Simulation summary

Crystal	Space group	Case	experimental value	Method	Remark	Result
Au3Al	P4/mmm	-	-	optPBE-vdW	without LO-TO splitting	highest-frequency Γ mode without LO–TO splitting 144 cm^-1
ScNb2Ru3	P4/mmm	-	-	r2SCAN	doubtful	DOS near EF (about ±0.2 eV) 0.656 states/eV per atom
cubic diamond (carbon)	-	-1.2% axial strain in the [111] direction	unstrained C (Fd-3m): volume = 5.67 Å³/atom (323 K, diffraction)	MACE-MPA-0 (machine-learned potential)	-	cell volume per atom 6 Å^3/atom
RbBa2SbO	P4/mmm	-	-	r2SCAN	-	calculated smallest valence-to-conduction band gap at the same k-point 0.488 eV
rhombohedral NbScSr2O6	R-3	-	-	r2SCAN	-	ΔHf -3.4 eV atom⁻¹
zinc-blende InP	F-43m	-	band gap = 1.34 eV (298 K)	r²SCAN0	-	calculated smallest valence-to-conduction band gap at the same k-point 2.453 eV
rhombohedral Zn3Be2S3Te2	R3m	-	-	PBEsol	-	lowest zone-center optical phonon frequency (negative if imaginary) 38.26 cm^-1
GeSc2Se4	R3m	-	-	r²SCAN+rVV10	-	unit cell dimension a 3.810 angstrom; c lattice constant 40.94 angstrom; density 4.630 g/cc; mean distance to the closest neighbouring atom 2.623 angstrom